YZrSb (I4/mmm): theory against experiment

Lattice constant a
- measured: 4.245 Å (powder X-ray diffraction)
- calculated, r2SCAN: 4.276 Å